DFT results

Crystal  Symmetry  System  Method  Result  expt.
NaAgI2  R-3m  -  DFT (r2SCAN)  V/N 31.2 Å^3/atom  -
rhombohedral aluminium trifluoride  -  temperature: 300  Boltzmann equation in the hybrid HSE06  orientationally averaged κph at T = 300 K from the BTE with HSE06 force constants 17.74 W m⁻¹ K⁻¹; smallest principal value of the HSE06 BTE lattice thermal conductivity tensor at 300 K 16.80 W m⁻¹ K⁻¹; ratio of κL along the most conductive direction to that along the least conductive at 300 K (Boltzmann transport, HSE06) 1.17; phonon ⟨Γ/ω⟩ at 300 K (HSE06, BTE) 1.46 %; fractional contribution of the wave-like channel to κph at T = 300 K (BTE, HSE06 force constants) 3.78 %  AlF3 (phase not stated): thermal conductivity = 0.31 W/(m K) (cross-plane, 0.194-0.544 um film on sapphire)
lithium metagallate  P4_12_12  -  DFT (r2SCAN)  V/N 11.1 Å^3/atom  LiGaO2 (Pna21): volume = 10.75 Å³/atom (diffraction)
(312)-oriented ZnBe4Se5 surface  I-4  -  DFT (r2SCAN)  γ_surf 0.52 J/m2  -
(001)-oriented Zn2SiSe4 surface  I-4  -  r²SCAN+rVV10  γ_surf 0.63 J/m2  -
copper antimony ditelluride  R3m  -  DFT (r2SCAN)  heat of formation -0.06 eV per atom  -
Pt2Se3S  P-3m1  -  hybrid DFT (HSE06)  computed minimum direct energy gap 0.99 eV  -
LiAsO3  R3c  -  hybrid DFT (HSE06)  computed Eg 3.33 eV  -
AgCuZn2Au2Si2Te8  P2  -  DFT (r2SCAN)  volumetric mass density 6.42 g/cm3; E_hull (compound itself excluded from the hull) 38 meV atom⁻¹; cohesive energy Ec 2.95 eV per atom  -
chalcopyrite copper gallium ditelluride  -  temperature: 300, carriers: holes, doping: 19  strained cells' stresses (r²SCAN+rVV10)  longitudinal modulus used as AMSET input 95 GPa  -
BaSr3Mn4O12  R-3m  -  r²SCAN+U  heat of formation -2.48 eV per atom  -
orthorhombic perovskite barium cerium oxide  Pnma  -  r²SCAN, Reuss's bound at 300 K  bulk modulus in the Reuss approximation at T = 300 K from the r2SCAN meta-GGA 115.2 GPa  -
TlInSe2  R3m  temperature: 300  Boltzmann equation in r²SCAN+rVV10  average κL at 300 K (BTE, r2SCAN) 1.13 W m⁻¹ K⁻¹; 300 K lattice thermal conductivity (LTC) in the lowest-κ direction from r2SCAN Boltzmann transport calculations 0.91 W m⁻¹ K⁻¹; κL anisotropy (max/min) at 300 K from the r²SCAN phonon BTE 1.37; r2SCAN BTE mode-averaged phonon linewidth normalized by frequency at 300 K 4.89 %; wave-like tunneling fraction of the lattice thermal conductivity at 300 K from the Boltzmann transport equation with r2SCAN 11.48 %  -
AlHf7N8  P3m1  compare: mixture  PBEsol against the same mixture relaxed again  ΔE vs. competing-phase mixture (PBEsol) 100 meV atom⁻¹  -
Li4Al3Te6I  R3  temperature: 300  hybrid DFT (HSE06)  HSE06 κph(300 K) along the crystallographic c axis from the Peierls–Boltzmann equation 4.41 W m⁻¹ K⁻¹  -
Zr3TiN4  P-6m2  -  DFT (PBEsol)  compression modulus 267 GPa  -